DFT results

- HfW₂TiO₈ (space group Pmmm, #47): PBE near-Fermi-level density of states (DOS, window half-width ≈ 0.4 eV) 0.598 states/eV per atom
- 1T-TaS₂, +1% uniaxial strain along [1-100]: LDA (remark: without LO-TO splitting) ω_max(Γ) 381 1/cm [measured: unstrained TaS2 (2H, P63/mmc): highest zone-centre phonon 400 cm⁻¹ (Raman spectroscopy)]
- TaSi₅C₆ (space group P3m1, #156): PET-OMAD-S (machine-learned potential) shear modulus (VRH average) 98.46 GPa, Young's modulus E in the Hill approximation 255.2 GPa, elastic stiffness c11 412.4 GPa, elastic stiffness c12 94.40 GPa, elastic stiffness c13 104.5 GPa, elastic stiffness c33 448.6 GPa
- La₂CuAl (space group P4/mmm, #123): PBEsol near-Fermi-level density of states (DOS, window half-width ≈ 0.2 eV) 0.879 states/eV per atom, average Fermi velocity 3.201 10⁵ m/s
- GaB₃P₄ (space group P4̄3m, #215): MACE-MPA-0 (machine-learned potential) enthalpy of formation -0.20 eV per atom
- PbHgSSe (space group P4/mmm, #123): rSCAN near-Fermi-level density of states (DOS, window half-width ≈ 0.2 eV) 0.208 states/eV per atom, average Fermi velocity 7.322 10⁵ m/s
- SnS (space group P4/nmm, #129): LDA lowest ω_opt(Γ) (< 0 if imaginary) 63.47 1/cm
- Cd₄HgSe₅ (space group I4̄m2, #119): PET-MAD-S 1.6 (machine-learned potential) elastic stiffness c44 21.20 GPa, polycrystalline Poisson's ratio ν (Hill average) 0.361, polycrystalline longitudinal sound velocity 3.352 km s⁻¹, polycrystalline transverse sound velocity 1.562 km s⁻¹, Debye temperature from elastic constants 170.4 K
- BaReO₃ (space group P6₃/mmc, #194): PBEsol electronic density of states at the Fermi level N(E_F) 0.165 states/eV per atom
- Rb₄CrPtF₁₂ (space group R3̄m, #166): r2SCAN (remark: doubtful: it includes the strain energy of another functional's geometry) enthalpy of formation -2.68 eV per atom
- HfTaSi₂ (space group Pmmm, #47): LAK enthalpy of formation -0.23 eV per atom
- ZrN (space group Fm3̄m, #225), on the lattice of TiN: WC near-Fermi-level density of states (DOS, window half-width ≈ 0.2 eV) 0.256 states/eV per atom, average Fermi velocity 12.26 10⁵ m/s
- NbVMoO₈ (space group Cm, #8), +2% uniaxial strain along [001]: PET-OMat-S (machine-learned potential) V/N 14.3 A^3/atom
- rutile TiO₂, -1% uniaxial strain along [100]: GW (G0W0@PBE) calculated smallest direct gap 3.275 eV [measured: unstrained TiO2 (rutile, P42/mnm): smallest direct gap 3.2 eV]
- CeNi₄Al (space group Cmmm, #65): optB86b-vdW (remark: doubtful) near-Fermi-level density of states (DOS, window half-width ≈ 0.2 eV) 1.111 states/eV per atom
- Hf4Co7Ge6 (space group Im-3m): WC (remark: doubtful: the average over energy may be far from the value at the Fermi level itself, and can even change the other way) near-Fermi-level density of states (DOS, window half-width ≈ 0.4 eV) 0.451 states/eV per atom
- TaMoS₄ (space group P6̄m2, #187): r2SCAN+D3(BJ)-ATM near-Fermi-level density of states (DOS, window half-width ≈ 0.2 eV) 0.373 states/eV per atom
- YZnFeO₄ (space group R3m, #160): PBEsol near-Fermi-level density of states (DOS, window half-width ≈ 0.2 eV) 0.526 states/eV per atom, spin polarization near E_F 1.38 %, maximum spin magnetic moment on a single atom 3.354 μ_B
- wurtzite CuCl (space group P6₃mc, #186), +1.6% uniaxial strain along [1-100]: PBE lowest ω_opt(Γ) (< 0 if imaginary) 34.90 1/cm
- Cs3MgBr5 (space group I4/mcm): SevenNet-0 (machine-learned potential) elastic stiffness c44 4.84 GPa, polycrystalline Poisson's ratio ν (Hill average) 0.301, polycrystalline longitudinal sound velocity 1.926 km s⁻¹, polycrystalline transverse sound velocity 1.028 km s⁻¹, Debye temperature from elastic constants 97.84 K
- Hf₃Ni₂Si₃ (space group Cmcm, #63), +2% biaxial strain in the (001) plane, other dimensions held: PBE near-Fermi-level density of states (DOS, window half-width ≈ 0.4 eV) 0.495 states/eV per atom, strain energy per atom 13.87 meV per atom, mean in-plane normal stress in the tension-positive convention 7.266 GPa
- GaAlAs₂ (space group P3m1, #156): PBE (remark: doubtful) ε_∞ (isotropic average) 12.50
- Ge₄Si (space group Imma, #74), -1.5% biaxial strain in the (010) plane: PET-MAD-S 1.6 (machine-learned potential) strain energy per atom 4.620 meV per atom, mean in-plane normal stress in the tension-positive convention -2.217 GPa
- 3C-SiC (space group F-43m), -0.5% biaxial strain in the (111) plane: LDA calculated smallest direct gap 4.508 eV [measured: unstrained SiC (3C, F-43m): smallest direct gap 6.0 eV (298 K)]
- HfZrSe₄ (space group P4̄m2, #115): r2SCAN lowest ω_opt(Γ) (< 0 if imaginary) -50.91 1/cm
- 2H-SnS2 (space group P-3m1): PBE+D3(BJ) (remark: without LO-TO splitting) ω_max(Γ) 333 1/cm [measured: highest zone-centre phonon 339 cm⁻¹ (single crystal, room-temperature far-infrared reflectivity)]
- Ba₄Co₂P₃Cl₃ (space group C2/m, #12): SevenNet-l3i5 (machine-learned potential) lowest ω_opt(Γ) (< 0 if imaginary) 21.96 1/cm
- Sc3InAl2N6 (space group P3m1): PBEsol V/N 10.4 A^3/atom
- PrNi2Sb2 (space group I4/mmm), at 1.5 GPa: PBE (remark: not the ground state) V/N 20.2 A^3/atom
- 2H-AlP: BLYP lowest ω_opt(Γ) (< 0 if imaginary) 116.5 1/cm
- Ti₄CN₃ (space group P3̄m1, #164): MACE-MPA-0 (machine-learned potential) lowest ω_opt(Γ) (< 0 if imaginary) 100.6 1/cm
- Rh (space group Fm-3m): GFN1-xTB (tight binding) V/N 14.3 A^3/atom [measured: volume 13.75 Å³/atom (diffraction)]